Computed values

CaNi₂B₂ (#70) / GGA-PBE / cell volume per atom: 12.6 Å3/atom
V₄CrN₅ (#87) / r²SCAN / cell volume per atom: 8.8 Å3/atom
TiTaC (#74) / PET-OMAD-S (machine-learned potential) / cell volume per atom: 13.4 Å3/atom
SrZn₁₃ (#226), biaxially strained by -2% in the (001) plane / GGA-PBEsol / cell volume per atom: 15.0 Å3/atom [lab value: unstrained SrZn13 (Fm-3c): volume = 16.37 Å³/atom (diffraction)]
Si₇C (#12) / GGA-PBEsol / cell volume per atom: 17.2 Å3/atom
Rb₂Fe₂P₂O₉ (#2) / PBE+U / cell volume per atom: 18.4 Å3/atom
HfTi₄Se₁₀ (#164) / optB88-vdW / cell volume per atom: 23.0 Å3/atom
WTeSO₉ (#156) / GGA-PBE / cell volume per atom: 12.2 Å3/atom
Pd2Si (P63/mmc), at 6 GPa / r²SCAN / cell volume per atom: 13.7 Å3/atom [lab value: Pd2Si (P-62m) at ambient pressure: volume = 13.94 Å³/atom (diffraction)]
2H-GaP / PBE+D4 / cell volume per atom: 20.0 Å3/atom [lab value: GaP (F-43m): volume = 20.24 Å³/atom (diffraction)]
Ba2CaOsO6 (Fm-3m), at 6 GPa / GGA-PBE / cell volume per atom: 14.3 Å3/atom [lab value: Ba2CaOsO6 (Fm-3m) at ambient pressure: volume = 14.60 Å³/atom (diffraction)]
CdNi2O4 (Fd-3m), spins alternating (001) planes / GGA-PBEsol / cell volume per atom: 10.7 Å3/atom
vacancy-ordered double perovskite Cs₂PtCl₆ / GGA-PBE / cell volume per atom: 33.4 Å3/atom [lab value: volume = 29.41 Å³/atom (diffraction)]
YHF (#216), at p = 8 GPa / optB86b-vdW / cell volume per atom: 12.1 Å3/atom
B33 HfPt / r²SCAN / cell volume per atom: 18.5 Å3/atom [lab value: HfPt (Pm-3m): volume = 16.85 Å³/atom (diffraction)]
GeSi₉ (#8), -1% axial strain in the [010] direction / Tersoff (force field) / cell volume per atom: 20.2 Å3/atom
Sc₂Ge₂Te₅ (#156), P3m1 site ordering, fraction of unlike pairs = 36% / rev-vdW-DF2 / cell volume per atom: 28.7 Å3/atom
Y₃Ni₆Si₂ (#229), +2.4% axial strain in the [111] direction / GGA-PBE / cell volume per atom: 15.6 Å3/atom
Ti₂SiGe (#51), biaxially strained by +1.5% in the (100) plane / DFT-LDA / cell volume per atom: 16.7 Å3/atom
Ni₂AlGe (#225) / PW91 / cell volume per atom: 12.4 Å3/atom
NbPtS2Se2 (P2/m) / DFT-LDA / cell volume per atom: 19.9 Å3/atom
cubic SrTiO₃, -0.5% axial strain in the [001] direction / AM05 / cell volume per atom: 11.9 Å3/atom [lab value: unstrained SrTiO3 (Pm-3m): volume = 11.91 Å³/atom (diffraction)]
TaNb₅N₆ (#155), at p = 3 GPa / PET-OMat-S (machine-learned potential) / cell volume per atom: 11.0 Å3/atom
ZnSnN₂ (#160), at p = 9 GPa / GGA-PBEsol / cell volume per atom: 12.8 Å3/atom